Calculated properties

Within LAK, rhombohedral CsGeBr3 [R3m] is found to have a formation energy per atom of -1.2 eV atom⁻¹.
Within AM05, CeB4 [No. 127] is found to have a formation energy per atom of -0.6 eV atom⁻¹.
Within GGA-PBEsol, ZnEr2BaO5 [No. 62] is found to have a formation energy per atom of -3.0 eV atom⁻¹.
Experiment gives SnTiNi2 (Fm-3m) a formation enthalpy of -187 kJ/mol (298 K, direct reaction calorimetry). full-Heusler SnTiNi2 was studied in r2SCAN+D3, where its formation energy per atom equals -0.5 eV atom⁻¹.
Within BEEF-vdW, Li2MoO6Te [No. 14] is found to have a formation energy per atom of -1.8 eV atom⁻¹.
VCuLiO4 [No. 74] was studied in RPBE (remark: it relaxed far from the starting structure), where its formation energy per atom equals -1.7 eV atom⁻¹.
TlTaS3 [Pnma] was studied in rev-vdW-DF2, where its formation energy per atom equals -0.9 eV atom⁻¹.
CuNb3O8 [P21/c] was studied in r2SCAN+D3, where its formation energy per atom equals -2.6 eV atom⁻¹.